DFT results

DFT-PBEsol gives K2MnF4 (potassium tetrafluoromanganate(II)) [#139] (biaxial ε∥ = +0.5%, (001) plane) a mean atomic volume of 16.3 Å^3/atom. DFT-PBE predicts that VWO4 [#51] (spin polarization neglected) has a mean atomic volume of 16.9 Å^3/atom. DFT (LDA) predicts that Sn2Sc [#227] has a mean atomic volume of 24.2 Å^3/atom. MACE-MPA-0 (machine-learned potential) gives Hf3ZrO8 [P-1] (P-1 order with 41% unlike pairs) a mean atomic volume of 11.9 Å^3/atom. DFT-PBEsol predicts that WNb [#166] has a mean atomic volume of 17.0 Å^3/atom. GFN1-xTB (tight binding) predicts that AlB3P4 [#44] has a mean atomic volume of 18.8 Å^3/atom. PET-OMat-S (machine-learned potential) gives PdNi3Ge4 [Pm] (-0.8% biaxial strain in the (010) plane) a mean atomic volume of 14.4 Å^3/atom. DFT-PBE gives α-titanium [#194] a mean atomic volume of 17.4 Å^3/atom. In the lab, it shows a volume of 17.66 Å³/atom (diffraction). AM05 gives CuAu-ordered In0.5Ga0.5Sb a mean atomic volume of 32.3 Å^3/atom. LAK predicts that In4P2AsSb [R3m] has a mean atomic volume of 30.1 Å^3/atom. MACE-MPA-0 (machine-learned potential) predicts that AlPdYO4 [#107] has a mean atomic volume of 14.2 Å^3/atom. PET-OMat-S (machine-learned potential) gives Mg3Cd3As4 [P-42m] a mean atomic volume of 25.6 Å^3/atom. LAK predicts that α-quartz SiO2 [P3221] (-0.5% biaxial strain in the (0001) plane) has a mean atomic volume of 12.4 Å^3/atom. In the lab, unstrained SiO2 (P3221) shows a volume of 12.56 Å³/atom (diffraction). PET-OMAD-S (machine-learned potential) gives GaB5N3As3 [#8] a mean atomic volume of 10.5 Å^3/atom. DFT (LDA) predicts that ZrGeTe [#129] (uniaxial strain ∥ [001]: +2.4%) has a mean atomic volume of 20.8 Å^3/atom. Measurements on unstrained ZrGeTe (P4/nmm) find a volume of 21.42 Å³/atom (diffraction). rigid-ion Morse (force field) predicts that benitoite-type barium zirconium silicate (biaxial ε∥ = -4.5%, (0001) plane) has a mean atomic volume of 13.9 Å^3/atom. DFT-PBEsol predicts that RuPbO3 [#221] (pressurized to 10 GPa) has a mean atomic volume of 11.6 Å^3/atom. PET-OMAD-S (machine-learned potential) gives BiZnK4As [#160] (biaxial ε∥ = -0.5%, (10-10) plane) a mean atomic volume of 39.2 Å^3/atom. DFT-PBE predicts that MgCdZnO3 [Cm] has a mean atomic volume of 13.7 Å^3/atom. WC predicts that CrB-type nickel monoboride has a mean atomic volume of 7.9 Å^3/atom. In the lab, it shows a volume of 8.02 Å³/atom (diffraction). EAM (force field) predicts that Zr2Al [I4/mcm] (+1.6% biaxial strain in the (001) plane) has a mean atomic volume of 21.6 Å^3/atom. MACE-MPA-0 (machine-learned potential) predicts that ordered PdGe0.5Si0.5 [#26] (uniaxial strain ∥ [001]: +2%) has a mean atomic volume of 15.6 Å^3/atom. PET-OMat-S (machine-learned potential) gives In3Ni2 [#164] (pressurized to 3 GPa) a mean atomic volume of 17.6 Å^3/atom. In experiments on In3Ni2 (P-3m1) at ambient pressure, the volume is 17.65 Å³/atom (diffraction). DFT-PBEsol predicts that LuSc5Ta2O14 [C2] (+3.6% biaxial strain in the (001) plane) has a mean atomic volume of 12.2 Å^3/atom.